Calculated properties

Bi2STeI2, Se on the I site (Se_I) (site 2 of 2) in a sheet, 1 in 12 | SCAN (remark: doubtful: it includes the strain energy of another functional's geometry) | substitution energy 1.42 eV
Ir2MoTa [P4/mmm] | r²SCAN | density of states within about 0.4 eV of the Fermi level 0.725 states/eV per atom
BiCo2O6 [P-31m] | PET-OMat-S (machine-learned potential) | lowest optical phonon at the zone centre (negative if imaginary) 124.3 cm⁻¹
CdMgKCsSb2 [Pmm2] | BEEF-vdW | volume 36.6 Å³ per atom
Nb2Sr3O8 [R-3m] | GGA-PBEsol | hole mass (harmonic mean over directions) 2.161 m_e | median energy of the optical transitions 8.184 eV
Cu2Rh5Mn [I4/mmm], (100) surface plane, 3.8 Å film | r²SCAN | net magnetic moment 1.21 μB per atom
W3Ta2C5 [P-6m2] | r2SCAN+SOC | formation energy -0.24 eV per atom
CuCaO2 [P4/mmm], N on the O site (N_O), 1 in 16 | optPBE-vdW (remark: doubtful: it includes the strain energy of another functional's geometry) | substitution energy 4.58 eV
Si3As4 [P-43m] | r²SCAN | lattice constant a 5.326 Å
Sn6Sb2TeSe3 [P-1], neutral Sn vacancy (next to 3 Sb and 3 Se), 36-atom cell, from the pure elements | DFT-LDA (remark: doubtful: it includes the strain energy of another functional's geometry) | formation energy 0.82 eV
Nb2TiZnO8 [P2], neutral Ti interstitial (Ti_i), 24-atom cell | PBEsol+U | calculated widest gap near the Fermi level 2.537 eV | calculated gap between filled and empty levels 0.000 eV
In3PAs2 [Imm2], (100) surface, 6.4 Å film | HSE | calculated smallest direct gap 1.549 eV [expt.: bulk In3PAs2 (alloy, F-43m): band gap = 0.7 eV (0 K, transmission edge and photoluminescence)]